DFT results

PBE run on VCoNiSi6 (I4mm) finished: unit cell dimension a = 3.623 Å, lattice parameter c = 18.84 Å, D_calc = 4.526 g cm⁻³, mean nearest-neighbour distance = 2.342 Å, minimum first-shell coordination distance d_min of Ni = 2.339 Å, longest Ni–neighbour distance in the first coordination sphere = 2.349 Å
LDA run on CoC₂N₂S₂, nanosheet finished: unit cell dimension a = 3.448 Å, b = 10.11 Å, mean nearest-neighbour distance = 1.396 Å, thickness between the outermost atoms = 2.838 Å
PBE run on Mo2Co (Fm-3m), at 5 GPa finished: unit cell dimension a = 5.690 Å, D_calc = 9.043 g cm⁻³, mean nearest-neighbour distance = 2.464 Å, minimum first-shell coordination distance d_min of Co = 2.464 Å, longest Co–neighbour distance in the first coordination sphere = 2.464 Å, volume strain εV = -2.351 %
PBEsol run on ZnIn2Se4 (Aem2), -1.2% biaxial strain in the (001) plane finished: unit cell dimension a = 7.938 Å, b = 7.946 Å, lattice parameter c = 11.62 Å, D_calc = 5.537 g cm⁻³, mean nearest-neighbour distance = 2.513 Å, minimum first-shell coordination distance d_min of Se = 2.438 Å [experiment: unstrained ZnIn2Se4 (defect chalcopyrite, I-4): density = 5.44 g/cm³]
PBEsol run on MgCuAl₄O₈ (F-43m) finished: unit cell dimension a = 8.097 Å, D_calc = 4.051 g cm⁻³, mean nearest-neighbour distance = 1.920 Å, minimum first-shell coordination distance d_min of Al = 1.911 Å, longest Al–neighbour distance in the first coordination sphere = 1.926 Å
PBEsol run on Ti₆BSi₂ (P-62m), +1.6% (0001) biaxial strain finished: unit cell dimension a = 6.835 Å, lattice parameter c = 3.237 Å, D_calc = 4.492 g cm⁻³, mean nearest-neighbour distance = 2.491 Å, minimum first-shell coordination distance d_min of B = 2.300 Å, longest B–neighbour distance in the first coordination sphere = 2.300 Å [experiment: unstrained Ti6BSi2 (P-62m): a = 6.801, c = 3.338 Å (diffraction)]
PBEsol run on Co₅Pt₂Cu (P3m1), +1.5% (0001) biaxial strain finished: unit cell dimension a = 2.635 Å, lattice parameter c = 16.26 Å, D_calc = 12.71 g cm⁻³, mean nearest-neighbour distance = 2.495 Å, minimum first-shell coordination distance d_min of Co = 2.396 Å, longest Co–neighbour distance in the first coordination sphere = 2.635 Å
PBEsol run on Fe2NiB (I-4), +1% biaxial strain in the (001) plane finished: unit cell dimension a = 8.486 Å, lattice parameter c = 4.117 Å, D_calc = 8.118 g cm⁻³, mean nearest-neighbour distance = 2.103 Å, minimum first-shell coordination distance d_min of Ni = 2.077 Å, longest Ni–neighbour distance in the first coordination sphere = 2.665 Å
PBEsol run on CrOCl, nanosheet finished: unit cell dimension a = 3.162 Å, b = 3.836 Å, mean nearest-neighbour distance = 2.080 Å, thickness between the outermost atoms = 5.043 Å, minimum first-shell coordination distance d_min of O = 1.967 Å, longest O–neighbour distance in the first coordination sphere = 2.016 Å
PBE run on Ru₃RhAl₄ (Im-3m) finished: unit cell dimension a = 6.003 Å, D_calc = 7.891 g cm⁻³, mean nearest-neighbour distance = 2.599 Å
PBE run on In5Al3N8 (P3m1), -1.6% biaxial strain in the (0001) plane finished: unit cell dimension a = 3.341 Å, lattice parameter c = 22.52 Å, D_calc = 5.853 g cm⁻³, mean nearest-neighbour distance = 2.005 Å, minimum first-shell coordination distance d_min of N = 1.875 Å, longest N–neighbour distance in the first coordination sphere = 2.198 Å
r2SCAN run on Mg₂GeO₄ (P-3m1), [11-20] axis strained uniaxially by -1.6% finished: unit cell dimension a = 5.986 Å, lattice parameter c = 4.949 Å, D_calc = 4.051 g cm⁻³, mean nearest-neighbour distance = 1.845 Å, minimum first-shell coordination distance d_min of O = 1.735 Å, longest O–neighbour distance in the first coordination sphere = 1.782 Å [experiment: unstrained Mg2GeO4 (olivine, Pnma): density = 4.04 g/cm³]
PBEsol run on PtCu₂Al₃ (P4/mmm) finished: unit cell dimension a = 3.114 Å, lattice parameter c = 8.355 Å, D_calc = 8.260 g cm⁻³, mean nearest-neighbour distance = 2.597 Å
r2SCAN run on TiTaSiGe (Pmm2), [010] axis strained uniaxially by +2% finished: unit cell dimension a = 3.471 Å, b = 7.781 Å, lattice parameter c = 4.722 Å, D_calc = 8.582 g cm⁻³, mean nearest-neighbour distance = 2.605 Å, minimum first-shell coordination distance d_min of Si = 2.579 Å
PBEsol run on Ca₂VN₃ (C2/c) finished: unit cell dimension a = 5.542 Å, b = 10.32 Å, lattice parameter c = 11.50 Å, D_calc = 3.499 g cm⁻³, mean nearest-neighbour distance = 1.986 Å, angle β between the conventional lattice vectors a and c = 92.23 ° [experiment: a = 5.595, b = 10.41, c = 11.622 Å (powder, 293 K, diffraction, on the paper's own axes)]
PBE run on Fe₆TeSe₅ (R3), at a pressure of 4 GPa finished: unit cell dimension a = 6.265 Å, lattice parameter c = 17.70 Å, D_calc = 7.100 g cm⁻³, mean nearest-neighbour distance = 2.447 Å, minimum first-shell coordination distance d_min of Te = 2.797 Å, longest Te–neighbour distance in the first coordination sphere = 2.797 Å
PBE+D3(BJ) run on MoSSe (P3m1), -3% (0001) biaxial strain finished: unit cell dimension a = 3.113 Å, lattice parameter c = 25.07 Å, D_calc = 6.532 g cm⁻³, mean nearest-neighbour distance = 2.435 Å, minimum first-shell coordination distance d_min of Se = 2.499 Å, longest Se–neighbour distance in the first coordination sphere = 2.506 Å [experiment: MoSSe (P3m1): a = 3.25 Å (film, 1 layer, 13 K, STM height profile)]
PBE+U run on InMn₃Al₂O₉ (Cmc2₁) finished: unit cell dimension a = 9.787 Å, b = 5.731 Å, lattice parameter c = 11.51 Å
PBEsol run on GeBiSbSe₄ (I-4m2) finished: unit cell dimension a = 5.713 Å, lattice parameter c = 11.17 Å, D_calc = 6.550 g cm⁻³, mean nearest-neighbour distance = 2.810 Å
rev-vdW-DF2 run on Al₃B₅N₈ (C2), -1.5% (100) biaxial strain finished: unit cell dimension a = 11.33 Å, b = 4.592 Å, lattice parameter c = 5.391 Å, D_calc = 2.965 g cm⁻³, mean nearest-neighbour distance = 1.525 Å, minimum first-shell coordination distance d_min of B = 1.440 Å
PBEsol run on MoSb₂ (Pnnm), -0.8% (001) biaxial strain finished: unit cell dimension a = 6.241 Å, b = 6.812 Å, lattice parameter c = 3.190 Å, D_calc = 8.312 g cm⁻³, mean nearest-neighbour distance = 2.682 Å, minimum first-shell coordination distance d_min of Sb = 2.682 Å
PBE run on RhCo (P-6m2), +1% biaxial strain in the (0001) plane finished: unit cell dimension a = 2.687 Å, lattice parameter c = 4.173 Å, D_calc = 10.30 g cm⁻³, mean nearest-neighbour distance = 2.600 Å, minimum first-shell coordination distance d_min of Rh = 2.600 Å, longest Rh–neighbour distance in the first coordination sphere = 2.687 Å
PBE+D3(BJ) run on SbNbCl₄I₄ (Pmmm) finished: unit cell dimension a = 3.899 Å, b = 8.347 Å, lattice parameter c = 9.461 Å, D_calc = 4.660 g cm⁻³, mean nearest-neighbour distance = 2.616 Å
PBE run on Al₃P₂As (P3m1), [0001] axis strained uniaxially by -0.5% finished: unit cell dimension a = 3.941 Å, lattice parameter c = 19.32 Å, D_calc = 2.784 g cm⁻³, mean nearest-neighbour distance = 2.402 Å, minimum first-shell coordination distance d_min of P = 2.387 Å, longest P–neighbour distance in the first coordination sphere = 2.402 Å